## B4 Co1 Fe2 Ni1 [Pm, No. 6], atomic ordering with Pm symmetry
GGA-PBEsol results
remark: doubtful: it relaxed to a cell whose proportions differ from the given one's by over 8%
V/N: 7.7 Å³/atom

## Se2 Sr2 Te1 [I4/mmm, No. 139]
GGA-PBEsol results
V/N: 29.7 Å³/atom

## elemental selenium (Se) [R3̄m, No. 166]
rev-vdW-DF2 results
V/N: 25.7 Å³/atom
measured: Se (P21/c): volume = 29.81 Å³/atom (299 K, diffraction)

## Fe2WMoS8 [Imm2]
r2SCAN+D3(BJ) results
remark: doubtful
V/N: 17.3 Å³/atom

## P2 Sc1 Ta1 [P4/mmm, No. 123]
GGA-PBEsol results
V/N: 16.5 Å³/atom

## Al1 Ge1 Hf1 [Cmcm, No. 63], -1.5% (001) biaxial strain
LDA results
V/N: 16.8 Å³/atom

## Cu1 Ga1 Pd1 Pt1 [P4mm, No. 99]
LDA results
V/N: 13.3 Å³/atom

## lithium metatantalate (LiTaO₃) [Pnma, No. 62], external pressure of 12 GPa
GGA-PBEsol results
V/N: 8.3 Å³/atom
measured: LiTaO3 (R3c) at ambient pressure: volume = 10.56 Å³/atom (diffraction)